Simulation summary

Cd2ClP (P3m1), (11-20) slab, 6.5 Å thick layer | PBEsol | surface energy σ 0.27 J/m²
SnAl2O4 (Ama2) | r2SCAN | V/N 14.0 A^3/atom
WMoO6 (Pmn21), sheet, 2 layers | PBE | valence band maximum below the vacuum level 8.13 eV
Cd2PbSe6Zn3 (Cm) | rev-vdW-DF2 | effective mass of electrons 0.28 m₀
Al2As3Ga (Imm2), (010) slab, 6.1 Å thick layer | LDA (remark: doubtful: it includes the strain energy of another functional's geometry) | surface energy σ 0.97 J/m²
B2 iron monoaluminide, (110) slab, 6.0 Å thick layer | PBE | density of electronic states g(E) within roughly 0.2 eV on either side of the Fermi level 1.232 states/eV per atom | spin polarization near the Fermi level -69.08 % | largest local spin magnetic moment μ_spin 1.825 μ_B
chalcopyrite CuInSe2 (I-42d), (110) surface, 10.2 Å film | HSE06 | valence band maximum below the vacuum level 5.65 eV [experiment: CuInSe2 (I-42d): ionisation energy = 5.65 eV (single crystal, (011) face, photoelectron spectroscopy)]
AlGa2InO6 (R3), neutral Al-on-In antisite, relative to the pure elements, supercell of 40 atoms | PBEsol | defect formation enthalpy ΔH_f -3.47 eV